La2NiZnO6 (space group R-3), +1.5% uniaxial strain along [0001]
functional: PBEsol
mean strain normal to the load axis: -0.477 %

PbSiAs2 (space group R3m, rhombohedral)
functional: LDA
remark: without LO-TO splitting
highest phonon wavenumber at q = 0 (without LO–TO splitting): 441 cm⁻¹

SnSi5C6 (space group P3m1), -1% uniaxial strain along [1-100]
functional: PBEsol
m_h* (harmonic average over directions): 0.599 m_0
ΔE vs. the undeformed cell: 1.444 meV/atom
axial stress under uniaxial loading (tensile positive): -4.043 GPa

HfZrSe4 (space group P21/m)
functional: PBE
remark: without LO-TO splitting
highest phonon wavenumber at q = 0 (without LO–TO splitting): 229 cm⁻¹

hexagonal BN, ε_[0001] = +2%, uniaxial
functional: optB88-vdW
calculated lowest direct bandgap: 3.499 eV
measured: BN (hexagonal (layered), P63/mmc): smallest direct gap = 6.42 eV (film, 300 K, photocurrent excitation spectroscopy)

TaNbO5 (space group P2/m, monoclinic), ε_[010] = -0.75%, uniaxial
functional: PBEsol
V/N: 17 Å^3/atom

LiBiTi2O6 (space group R3, rhombohedral), +2% (0001) biaxial strain, out-of-plane dimension fixed
functional: r2SCAN
calculated band gap: 3.2 eV

ScIn2YN4 (space group C2/m, monoclinic)
functional: MACE-MPA-0 (machine-learned potential)
K_0: 140 GPa

Ti2CoCu (space group P4/mmm, tetragonal)
functional: WC
density of states within about 0.2 eV of the Fermi energy: 1.236 states/eV per atom
mean carrier speed at the Fermi energy: 2.378 10⁵ m/s
spin polarization near E_F: 0.50 %

NaTl-type LiZn
functional: r2SCAN
V/N: 14 Å^3/atom
measured: volume = 15.14 Å³/atom (diffraction)

B2 CoAl (space group Pm-3m)
functional: PBEsol
remark: without LO-TO splitting
highest phonon wavenumber at q = 0 (without LO–TO splitting): 340 cm⁻¹

Cd6S4TeSe (space group R3, rhombohedral)
functional: HSE06@PBE
calculated band gap: 1.6 eV

Cs2PdCl6 (space group Fm-3m)
functional: HSEsol
calculated band gap: 2.6 eV

YHfCoNi (space group Pmc2_1, orthorhombic), ε_[100] = +0.8%, uniaxial
functional: PBE
maximum distance from Ni to its first-shell neighbors: 2.810 angstrom
mean strain normal to the load axis: -0.341 %

ScCr4As2 (space group P4_2/mnm, tetragonal)
functional: PBE
V/N: 14 Å^3/atom

In5P3As2 (space group Imm2, orthorhombic)
functional: PBEsol
K_0: 62 GPa

H2CoO2 (space group P-3m1)
functional: optB88-vdW
magnetic moment: 0.6 Bohr magnetons per atom

ReSSe, 2D sheet
functional: PBE
work function: 4.4 eV

monoclinic ZrO2 (space group P21/c), +1.5% biaxial strain in the (001) plane
functional: AM05
m_h* (harmonic average over directions): 2.381 m_0

SnGe2SiO8 (space group Pmmm)
functional: SevenNet-l3i5 (machine-learned potential)
V/N: 10 Å^3/atom

InGaAlSb3 (space group P3m1)
functional: RPBE
remark: doubtful: it includes the strain energy of another functional's geometry
ΔE_f: -0.2 eV per atom

InBAl2N4 (space group Pm)
functional: PBEsol
m_h* (harmonic average over directions): 0.648 m_0

ThCoGa4 (space group Cmcm, orthorhombic)
functional: AM05
remark: doubtful: it includes the strain energy of another functional's geometry
ΔE_f: -0.5 eV per atom

Be5Zn (space group P6/mmm, hexagonal)
functional: RPBE
density of states within about 0.2 eV of the Fermi energy: 0.198 states/eV per atom